Calculated properties

tetragonal BiOCl, 2D sheet, thickness of 2 layers by PBE+D4 → EA 4.77 eV
CdHgZn3S5 (R3m), (11-20) face, slab thickness = 3.9 Å by DFT (PBEsol) → EA 3.70 eV
monoclinic InGaO3 (C2/m), (100) face, slab thickness = 12.9 Å by HSE06@PBE → EA 4.83 eV
Sb4Se3Te3 (C2/m), (010) face, slab thickness = 6.2 Å by DFT (PBEsol) (remark: doubtful: the cell's symmetry or starting geometry may have kept it from a lower structure) → EA 4.74 eV
InGaSe2 (Pm), 2D sheet, thickness 1 layer by HSE06@PBE → EA 3.88 eV
zinc-blende GaP (F-43m), (110) surface, 15.4 Å film by PBE+D3 → EA 4.24 eV; vs measured: electron affinity = 3.45 eV (single crystal, (110) face, cleaved surface, approximate preliminary value, photoemission)
Hg5Se4Te (I-4m2), (100) surface, 8.8 Å film by HSE06 hybrid DFT → EA 4.44 eV
SrS, (110) slab, thickness ~8 Å, Sn replacing the outermost Sr atoms by optB88-vdW → EA 4.35 eV
WZ GaAs, (10-10) face, slab thickness = 3.4 Å by DFT-LDA → EA 3.75 eV; vs measured: GaAs (F-43m): electron affinity = 4.07 eV (p-type)
Ca3H2I4 (I4/mmm), (100) face, slab thickness = 4.5 Å by DFT (PBEsol) → EA 3.70 eV
beta-InSe (P6_3/mmc), 2D sheet, thickness of 2 layers by PBE+D4+SOC → EA 4.53 eV; vs measured: InSe (layered, R3m): electron affinity = 4.45 eV (few layers)
PbCdTe2 (R-3m), (10-10) face, slab thickness = 7.8 Å by DFT (PBE) → EA 4.11 eV